Calculated properties

crystal; symmetry; case; functional; remark; result; lab value
perovskite KMgF3; Pm-3m; on the r2SCAN structure; r²SCAN with independent particles and HSE06's gap, at 589 nm; -; "optical refractive index 1.42; Δn 0.000"; refractive index = 1.392 (at 589 nm)
rock-salt LaSe; Fm-3m; -; BLYP; -; formation energy from the elements -1.99 eV per atom; formation enthalpy = -398.5 kJ/mol (298.15 K, derived from measured atomisation enthalpy, Knudsen effusion mass spectrometry)
Cd₁₂Ge₁₇B₈O₅₈; P4̄; using the r²SCAN-relaxed structure; DFT-HSE06; -; computed band gap E_g 3.80 eV; Cd12Ge17B8O58 (phase not stated): band gap = 4.27 eV (powder)
NiAs-type PtSn; -; -; optB86b-vdW; -; formation energy from the elements -0.56 eV per atom; formation enthalpy = -117 kJ/mol, or -0.607 eV/atom (NiAs type, 298 K)
rock-salt nickel oxide; -; -; revPBE; -; unit-cell parameter a 4.227 Å; a = 4.18 Å
LiInS2; Pna21; -; BEEF-vdW; -; computed band gap E_g 2.26 eV; band gap = 3.59 eV (298 K)
Pd2In3; P-3m1; -; AM05; -; formation energy from the elements -0.50 eV per atom; formation enthalpy = -285 kJ/mol (at 300 K, by direct drop calorimetry)
Nb₂AlC MAX phase; P6₃/mmc; -; rev-vdW-DF2; -; "longitudinal velocity of sound 7.22 km s⁻¹; transverse sound velocity 4.27 km s⁻¹; T_Debye 575 K"; longitudinal speed of sound = 7.12 km/s (by ultrasonic pulse echo, on a polycrystal), transverse speed of sound = 4.306 km/s (polycrystal, ultrasonic speeds of sound), Debye temperature = 577 K (211 MAX phase, from elastic constants)
vacancy-ordered double perovskite rubidium hexabromostannate; Fm3̄m; structure relaxed with r2SCAN+rVV10; HSE06 with spin-orbit coupling; -; computed direct band gap 2.13 eV; -
antifluorite beryllium carbide; -; -; LAK; -; bulk modulus B_0 210 GPa; -
demicheleite-(Cl) (bismuth sulfochloride); -; -; DFT-PBEsol; -; formation energy from the elements -0.69 eV per atom; formation enthalpy = -208 kJ/mol, or -0.717 eV per atom (give or take 0.023, at 298 K, from decomposition pressures)
A15 vanadium-gallium; -; -; DFT-HSE06; in its own antiferromagnetic order; magnetic moment 0.00 μ_B/atom; -
CePt; Cmcm; -; BLYP; -; formation energy from the elements -1.31 eV per atom; formation enthalpy = -207.6 kJ/mol (298 K, high temperature calorimetry)
thallium chloride; Pm3̄m; -; PET-MAD, harmonic, on a structure that the potential relaxed and DFT didn't; -; TO(Γ) frequency 49.1 1/cm; zone-centre TO phonon = 63 cm⁻¹ (infrared reflectivity oscillator fit)
rock-salt calcium sulfide; -; -; revTPSS; without LO-TO splitting; ω_max(Γ) 228 1/cm; highest zone-centre phonon = 232 cm⁻¹ (infrared spectroscopy)
indium hydroxide; R3̄; -; PBE+D3; -; mean atomic volume 9.1 A^3/atom; -